DFT results

PTO [P4mm]; DFT (LDA) (remark: doubtful); static dielectric constant ε<sub>0</sub> 147; vs experiment: static permittivity = 200 (perovskite, approximate value)
willemite-II silicon nitride [I-43d], (111)-plane biaxial strain: -1.5%; DFT-PBE; static dielectric constant ε<sub>0</sub> 9; vs experiment: unstrained Si3N4 (phase not stated): static permittivity = 7 (298 K)
LiIO3 [P63]; DFT-PBE; static dielectric constant ε<sub>0</sub> 8; vs experiment: static permittivity = 6.6 (for longitudinal-wave transducer element)
GaAl<sub>7</sub>P<sub>8</sub> [Pm], +2% [010] uniaxial strain; DFT-PBEsol; static dielectric constant ε<sub>0</sub> 11
SnSi<sub>2</sub>O<sub>6</sub> [C2]; DFT-PBE; static dielectric constant ε<sub>0</sub> 6
gallium phosphide [P6<sub>3</sub>mc], at 10 GPa; r²SCAN+D4; static dielectric constant ε<sub>0</sub> 10; vs experiment: GaP (zincblende, F-43m) at ambient pressure: static permittivity = 11.1 (300 K)
hafnium trisulfide [P2<sub>1</sub>/m], (001)-plane biaxial strain: +1.5%; PBE+D3(BJ) (remark: doubtful); static dielectric constant ε<sub>0</sub> 11
Sc<sub>3</sub>InN<sub>4</sub> [Pm-3m], (001)-plane biaxial strain: -2.4%; DFT-PBE (remark: doubtful); static dielectric constant ε<sub>0</sub> 94
Mg3ZnO4 [Pm-3m], +2.4% uniaxial strain along [111]; DFT-PBEsol; static dielectric constant ε<sub>0</sub> 14
α-quartz silica [P3<sub>2</sub>21]; DFT-PBE; static dielectric constant ε<sub>0</sub> 5; vs experiment: static permittivity = 4.5 (quartz, approximate)
PbLaAlO<sub>4</sub> [I4mm]; DFT-PBEsol; static dielectric constant ε<sub>0</sub> 48
GaAl<sub>3</sub>N<sub>4</sub> [P-43m], at 16 GPa; DFT (LDA); static dielectric constant ε<sub>0</sub> 8
ScInN<sub>2</sub> [R-3m]; DFT-PBEsol; static dielectric constant ε<sub>0</sub> 43
Sn<sub>3</sub>MgO<sub>4</sub> [Amm2], (001)-plane biaxial strain: +0.8%; PBE+D3(BJ); static dielectric constant ε<sub>0</sub> 16
Mg<sub>2</sub>ZnO<sub>3</sub> [C2/m], -3% biaxial strain in (001), no Poisson relaxation; DFT-PBEsol; static dielectric constant ε<sub>0</sub> 11
GaAl4PAs4 [R3m]; DFT-r2SCAN; static dielectric constant ε<sub>0</sub> 11
CdMgSSe [P3m1], (0001)-plane biaxial strain: -0.75%; DFT-PBE; static dielectric constant ε<sub>0</sub> 8
Na2MoO4 [Fd-3m], -1.5% biaxial strain in the (111) plane; DFT-PBE; static dielectric constant ε<sub>0</sub> 6; vs experiment: unstrained Na2MoO4 (Fd-3m): static permittivity = 4.1 (ceramic, microwave, 13.394 GHz)
HZO [I-4m2], [110]–[001] shear strain: +3%; DFT-r2SCAN; static dielectric constant ε<sub>0</sub> 14; vs experiment: Hf0.5Zr0.5O2 (orthorhombic Pca2_1 (ferroelectric), Pca21): static permittivity = 32 (film, 10 nm, 300 K, capacitance-electric field measurement)
rock-salt aluminum nitride, [001]–[110] shear strain: +3.6%; DFT-PBEsol (remark: doubtful: differences from other cells or methods may come from unequal k-meshes, smearings or other settings); static dielectric constant ε<sub>0</sub> 18; vs experiment: unstrained AlN (P63mc): static permittivity = 8.8 (298 K)
In<sub>3</sub>AlP<sub>4</sub> [P-43m], (001)-plane biaxial strain: +1.2%; DFT-r2SCAN; static dielectric constant ε<sub>0</sub> 12
BAlP2 [P-4m2]; DFT-PBE (remark: doubtful); static dielectric constant ε<sub>0</sub> 11
w-boron nitride, uniaxial strain ∥ [0001]: +3%, transverse dimensions constant; DFT (LDA); static dielectric constant ε<sub>0</sub> 7; vs experiment: unstrained BN (cubic): static permittivity = 7.1 (polycrystal, 298 K, hot-pressed compact of crystallites, infrared reflectivity oscillator analysis)
InGa<sub>2</sub>Al<sub>3</sub>P<sub>6</sub> [P31m]; DFT-PBE; static dielectric constant ε<sub>0</sub> 12